DFT results

Calculations on a neutral antimony monovacancy (VSb) in In$_7$As$_5$Sb$_2$ (Immm, no. 71) (28-atom cell) with r²SCAN+SOC yield a DOS near E$_F$ (about ±0.4 eV) of 0.385 states/eV per atom.

Calculations on a sulfur substitutional on selenium (SSe) (site 1 of 4) in ordered In$_{0.75}$Ga$_{0.25}$Se (P-6m2, no. 187) (1 in 24) with PET-OMat-S (machine-learned potential) (remark: doubtful: it includes the strain energy of another functional's geometry) yield an energy of substitution of 0.06 eV.

With HSE06, we obtain for a carbon substitutional on phosphorus (CP) in Rh$_4$SiP (R-3m, no. 166) (1 in 4) a DOS near E$_F$ (about ±0.4 eV) of 0.344 states/eV per atom.

With LDA, we obtain for the TaNiAl$_2$(1 1 0) surface (P4/mmm, no. 123) (10.0 Å film) (remark: doubtful: it includes the strain energy of another functional's geometry) a surface energy γ of 2.16 J m⁻².

Calculations on Mo substituting for Pb in alpha-PbO (P4/nmm) (1 in 16) with r2SCAN yield a computed maximum bandgap in the neighbourhood of the Fermi energy of 1.048 eV and a computed energy gap between occupied and unoccupied states of 0.137 eV. When undoped PbO (tetragonal alpha-PbO, P4/nmm) is measured, the band gap is 1.9 eV (optical measurement).

Calculations on the HfNbSn(0 0 1) surface (I4/mmm, no. 139) (7.6 Å film) with BEEF-vdW yield a vacuum work function of 4.04 eV.

Calculations on a neutral hafnium monovacancy (VHf) (11-fold site) in Hf$_5$Sb$_3$ (Fmmm, no. 69) (32-atom cell, Hf-rich) with PBEsol yield a formation energy of 2.21 eV.

With HSE06, we obtain for the (001) surface of RuN2 (Pnnm) (5.3 Å film) a surface energy γ of 1.39 J m⁻².

With r²SCAN+rVV10, we obtain for the CoAgAl(1 1 0) surface (I4mm, no. 107) (8.2 Å film) (remark: doubtful: it includes the strain energy of another functional's geometry) a surface energy γ of 1.94 J m⁻².

With r2SCAN, we obtain for the ScPdCuSn(1 1 0) surface (F-43m, no. 216) (9.1 Å film) a surface energy γ of 1.23 J m⁻².

With r2SCAN, we obtain for the (010) surface of HfPtSi (P21/m) (3.9 Å film) a ⟨d$_{NN}$⟩ of 2.494 Å, a separation of the film's two opposite outermost atomic planes of 3.410 Å and a closest atom–atom distance of 2.362 Å.

With HSE06, we obtain for the IrIn$_3$(0 1 0) surface (Pnma, no. 62) (4.2 Å film) (remark: doubtful: it includes the strain energy of another functional's geometry) a surface energy γ of 1.03 J m⁻².

With r²SCAN+SOC, we obtain for a neutral iridium monovacancy (VIr) (next to 6 Ir, 4 Sc and 4 Ti) in Sc$_3$TiIr$_4$ (P4/mmm, no. 123) (32-atom cell, from the pure elements) a formation energy of 2.10 eV.

Calculations on the LaRhSn$_2$(1 0 0) surface (Cmcm, no. 63) (6.8 Å film) with SevenNet-l3i5 (machine-learned potential) yield a surface energy γ of 0.76 J m⁻².

Calculations on a cobalt substitutional on copper (CoCu) in MgHfCu$_4$ (F-43m, no. 216) (1 in 16) with HSE06 (remark: doubtful: it includes the strain energy of another functional's geometry) yield an energy of substitution of 0.95 eV.

Calculations on a tin substitutional on arsenic (SnAs) (next to 2 Bi and 4 Sb) in BiSbAs$_2$ (Pm, no. 6) (1 in 16) with r2SCAN yield an energy of substitution of 0.26 eV.

With SG4, we obtain for a neutral Zr vacancy (site 2 of 3) in Zr3TiAs4 (P3m1) (32-atom cell) a DOS near E$_F$ (about ±0.4 eV) of 0.431 states/eV per atom.

With r²SCAN+rVV10, we obtain for an arsenic substitutional on sulfur (AsS) (site 6 of 7) in a sheet of ordered HfS$_{1.4}$Se$_{0.6}$ (1 in 14) (remark: doubtful) a net magnetic moment of the simulation cell (spin only) of 0.333 Bohr magnetons and a maximum spin magnetic moment on a single atom of 0.069 Bohr magnetons.

Calculations on the NdAlH$_6$(11-20) surface (R-3m, no. 166) (15.7 Å film) with PBEsol (remark: doubtful) yield a maximum spin magnetic moment on a single atom of 2.902 Bohr magnetons.

With rev-vdW-DF2, we obtain for AuN2Te (P-1) an electron effective mass m* of 0.76 m0.

With PBEsol+DMFT, we obtain for NbReSe4 (Pm) a largest local d moment surviving at long times in the paramagnet of 0.040 Bohr magnetons and an instantaneous d-shell moment (maximum over sites) of 1.687 Bohr magnetons.

With r2SCAN, we obtain for a strontium substitutional on yttrium (SrY) in CaYIn$_6$ (P4/mmm, no. 123) (1 in 4) an energy of substitution of 0.62 eV.

With PBEsol, we obtain for a neutral Ir-on-Ta antisite in TaWIr6 (P4/mmm) (32-atom cell, from the pure elements) a formation energy of 3.11 eV.

Calculations on the ordered AgCl$_{0.5}$Br$_{0.5}$(1 1 0) surface (I-42d, no. 122) (4.2 Å film) with HSEsol (remark: doubtful: it includes the strain energy of another functional's geometry) yield a surface energy γ of 0.13 J m⁻².

Calculations on a zirconium substitutional on lanthanum (ZrLa) (next to 4 Cu, 10 Ge and 1 Pt) in La$_2$PtCuGe$_4$ (C2, no. 5) (1 in 8) with r²SCAN+SOC yield a DOS near E$_F$ (about ±0.4 eV) of 0.329 states/eV per atom.

With r²SCAN+D3(BJ)-ATM, we obtain for a neutral Zr-on-Ti antisite in Ba2ZrTiO6 (Fm-3m) (40-atom cell, from the pure elements) a formation energy of -0.52 eV.

With PET-MAD-S 1.6 (machine-learned potential), we obtain for Hf$_5$BN$_4$ (I4/m, no. 87) a bulk modulus B of 214 GPa.

Calculations on the Hf$_4$MoGe$_3$(1 0 1) surface (I4/mcm, no. 140) (9.3 Å film) with HSEsol yield a vacuum work function of 3.90 eV.

With HISS, we obtain for the (11-20) surface of Ba2CaAu (R3m) (6.7 Å film) a DOS near E$_F$ (about ±0.2 eV) of 1.047 states/eV per atom.

With PBEsol, we obtain for RbI2 (I4/mmm) a volume of 47.6 A^3/atom.

Calculations on a cadmium substitutional on aluminum (CdAl) (6-fold site) in Ba$_3$Mg$_2$Al$_7$ (R-3m, no. 166) (1 in 28) with r²SCAN+SOC yield a DOS near E$_F$ (about ±0.4 eV) of 0.434 states/eV per atom.

Calculations on V substituting for Cr in CrNi7 (P4/mmm) (1 in 4) with MACE-MPA-0 (machine-learned potential) yield an energy of substitution of -0.93 eV.